crystal; space group; system; method; remark; result; measured
rhombohedral ScTaO2; R3m, No. 160; -; DFT-PBEsol; -; electrical resistivity at 300 K 45.4 micro-ohm cm; -
orthorhombic Al4N3As; Pmm2, No. 25; -; DFT-r2SCAN; -; formation energy per atom -1.09 eV/atom; -
rhombohedral tantalum diboride (TaB2); R-3m, No. 166; -; DFT-r2SCAN; without LO-TO splitting; maximum zone-center phonon frequency (no LO-TO splitting) 724 cm-1; -
monoclinic Cu2CdGeSeTe3; Cm, No. 8; -; SG4; -; average volume per atom 26.5 Å3/atom; -
SiC; P3m1; -; WC; -; lowest zone-centre optic mode frequency (negative when imaginary) 164.4 cm-1; -
tetragonal BeMgSn2As4; I-4, No. 82; -; DFT-r2SCAN; -; reciprocal of the direction-averaged inverse hole effective mass 0.178 m₀; -
orthorhombic Pb3SiGe4; Amm2, No. 38; -; DFT-r2SCAN; -; average volume per atom 29.0 Å3/atom; -
TiS2; P63mc; -; HSE06+D3(BJ); -; calculated minimum vertical band gap 1.054 eV; -
hexagonal titanium(IV) selenide (TiSe2); P6_3mc, No. 186; -0.8% isotropic strain within the (0001) plane; OFR2; -; N(E) within ~0.2 eV of EF 0.300 states/eV per atom; -
InSb; P4/nmm; -; r2SCAN+rVV10; -; average volume per atom 29.0 Å3/atom; InSb (F-43m): volume 33.98 Å³/atom (diffraction)
Sc2RuPd; P4/mmm; on the lattice of Sc2RuNi; DFT-PBEsol; -; N(E) within ~0.2 eV of EF 0.312 states/eV per atom; -
monoclinic BaSrCa2Au4Ag4; C2/m, No. 12; -; BEEF-vdW; -; N(E) within ~0.4 eV of EF 0.352 states/eV per atom; -
BeZnTe2; R3m; +1.5% biaxial strain in the (0001) plane; DFT-PBEsol; -; "strain energy 3.814 meV/atom; mean in-plane stress (negative in compression) 1.656 GPa"; -
monoclinic CdZn3Se2Te2; Pm, No. 6; -; SOGGA; -; average volume per atom 26.3 Å3/atom; -
tetragonal beryllium monoxide (BeO); P4_2/mnm, No. 136; +3% isotropic strain within the (110) plane; r2SCAN+D3(BJ); -; "lowest zone-centre optic mode frequency (negative when imaginary) 196.1 cm-1; average high-frequency dielectric constant 2.893; polarization-averaged long-wavelength refractive index 1.701"; "unstrained BeO (P63mc): electronic permittivity 2.9 (from n squared); unstrained BeO (phase not stated): refractive index 1.73 (at 589 nm, single value)"
orthorhombic MgHgS2; Pmn2_1, No. 31; -; MN15-L; -; effective mass of electrons 0.22 m₀; -
hexagonal Ca3Mg3Zn2; P-62m, No. 189; -; PBEsol+D3; -; N(E) within ~0.2 eV of EF 0.730 states/eV per atom; -
Sc2SSeH2; P-3m1; -; DFT-r2SCAN; -; formation energy per atom -1.45 eV/atom; -
Ba2CuSeO6; Fm-3m; -; PET-OMat-S (machine-learned potential); -; average volume per atom 13.3 Å3/atom; -
orthorhombic MoW2N6; C222, No. 21; -; HSE03+SOC; -; calculated band gap 1.18 eV; -
Ca4Pd; Pm-3m; -; HISS; -; bulk elastic modulus 24 GPa; -
tausonite (strontium titanium trioxide); -; -; DFT-PBEsol; without LO-TO splitting; maximum zone-center phonon frequency (no LO-TO splitting) 534 cm-1; highest zone-centre phonon 546.1 cm⁻¹ (cubic perovskite, single crystal, 300 K, FTIR reflectivity)
Ta2O5; Cmmm; +1.5% shear strain between [001] and [100]; PBEsol+D3(BJ)-ATM; without LO-TO splitting; maximum zone-center phonon frequency (no LO-TO splitting) 861 cm-1; -
tetragonal Sn2PbSi5; P-42m, No. 111; uniaxial strain ∥ [001]: -2.25%, transverse dimensions constant; PBEsol+SOC; -; calculated band gap 0.00 eV; -